Li₅Lu₅Mg₂O₁₂ (space group I4̄m2, no. 119); r2SCANh; calculated least direct gap: 5.52 eV; density: 7.04 g/cm³; energy above competing phases: 33 meV/atom
lutetium oxyiodide (space group P4/nmm, no. 129); hybrid DFT (HSE06); calculated least direct gap: 4.64 eV
Na₂BeGeO₄ (space group Pc, no. 7), spin-unpolarized; DFT (r2SCAN); calculated least direct gap: 4.71 eV
copper antimony disulfide (space group Pnma, no. 62); HSE06+D3; calculated least direct gap: 1.82 eV; density: 5.25 g/cm³; energy above competing phases: -39 meV/atom; vs expt.: smallest direct gap 1.6 eV (300 K, optical absorption), density 5.011 g/cm³ (chalcostibite, calculated from X-ray cell)
BaY₂NiO₅ (space group Immm, no. 71); hybrid DFT (HSE06); calculated least direct gap: 3.85 eV; vs expt.: band gap 2.3 eV (photoemission and inverse photoemission)
B-type samarium oxide; DFT (PBE) (remark: 4f levels left out); calculated least direct gap: 3.90 eV; vs expt.: Sm2O3 (B-form, C2/m): optical gap 5.04 eV (film, 298 K, UV absorption edge)
monoclinic sodium carbonate; hybrid DFT (HSE06); calculated least direct gap: 5.83 eV; density: 2.54 g/cm³; energy above competing phases: -228 meV/atom; vs expt.: density 2.532 g/cm³ (monoclinic)
LiFe3O6 (space group R3); DFT (r2SCAN); calculated least direct gap: 0.62 eV
RbCl₂ (space group I4/mmm, no. 139); hybrid DFT (HSE06); calculated least direct gap: 3.50 eV
Li2CaAs2 (space group I4/mmm); r2SCANh; calculated least direct gap: 1.12 eV; density: 3.55 g/cm³
Na2CuTaSe4 (space group Pma2); hybrid DFT (HSE06); calculated least direct gap: 3.07 eV; density: 3.47 g/cm³; energy above competing phases: 12 meV/atom
BaGe₇P₁₂ (space group R3̄, no. 148); hybrid DFT (HSE06); calculated least direct gap: 1.74 eV